Computed values

* ZnSnN2 (R-3m), on the lattice of ZnGeN2: LDA arithmetic mean of the Voigt and Reuss shear moduli 165.0 GPa, Young's modulus (Voigt–Reuss–Hill average) 432.4 GPa, c11 676.8 GPa, c12 278.9 GPa, c13 230.5 GPa
* TaSbO5 (No. 1), ordering with P1 symmetry, 67% of pairs unlike: MACE-MPA-0 (machine-learned potential) arithmetic mean of the Voigt and Reuss shear moduli 81.17 GPa, Young's modulus (Voigt–Reuss–Hill average) 211.9 GPa, max. Γ phonon freq. (computed cell) 918.4 cm⁻¹, Poisson's ratio (Hill) 0.305, vL (polycrystal) 6.739 km s⁻¹, transverse elastic wave velocity in the polycrystal 3.567 km s⁻¹
* ordered HgSe0.5Te0.5 (No. 115): Stillinger-Weber (force field) arithmetic mean of the Voigt and Reuss shear moduli 16.10 GPa, Young's modulus (Voigt–Reuss–Hill average) 43.29 GPa, c11 69.29 GPa, c12 31.11 GPa, c13 38.62 GPa, c33 62.66 GPa
* PbSe (Fm-3m), on the lattice of PbS: LDA arithmetic mean of the Voigt and Reuss shear moduli 39.48 GPa, Young's modulus (Voigt–Reuss–Hill average) 103.6 GPa, c11 238.8 GPa, c12 18.66 GPa, c44 16.51 GPa, Poisson's ratio (Hill) 0.312; vs measured: unstrained PbSe (Fm-3m): shear modulus = 26.2 GPa (isotropic average of measured elastic constants), Poisson's ratio = 0.291 (isotropic average of measured elastic constants); unstrained PbSe (clausthalite, Fm-3m): Young's modulus = 66.9 GPa; unstrained PbSe (rock salt, Fm-3m): C11 = 123.7 GPa (298 K), C12 = 19.7 GPa (77.4 K), C44 = 16.42 GPa (195.8 K)
* platinum(IV) sulfide (No. 164): MACE-MPA-0+D3(BJ) (machine-learned potential) (remark: doubtful: it relaxed to a cell whose proportions differ from the given one's by over 8%) arithmetic mean of the Voigt and Reuss shear moduli 27.08 GPa, Young's modulus (Voigt–Reuss–Hill average) 69.01 GPa, c11 190.1 GPa, c12 77.07 GPa, c13 29.27 GPa, c33 26.63 GPa
* hafnium tantalum niobium nitride Hf3Ta2Nb2N7 (No. 160): PET-OMAD-S (machine-learned potential) arithmetic mean of the Voigt and Reuss shear moduli 140.1 GPa, Young's modulus (Voigt–Reuss–Hill average) 359.6 GPa, c11 446.8 GPa, c12 147.2 GPa, c13 227.4 GPa, c33 389.9 GPa
* WMo3Co4 (P-6m2): MACE-MPA-0 (machine-learned potential) arithmetic mean of the Voigt and Reuss shear moduli 50.82 GPa, Young's modulus (Voigt–Reuss–Hill average) 142.6 GPa, c11 329.3 GPa, c12 261.8 GPa, c13 160.4 GPa, c33 380.1 GPa
* barium hafnium telluride Ba2HfTe4 (No. 139): MACE-MPA-0 (machine-learned potential) arithmetic mean of the Voigt and Reuss shear moduli 17.57 GPa, Young's modulus (Voigt–Reuss–Hill average) 45.90 GPa, c11 75.79 GPa, c12 14.44 GPa, c13 24.89 GPa, c33 75.97 GPa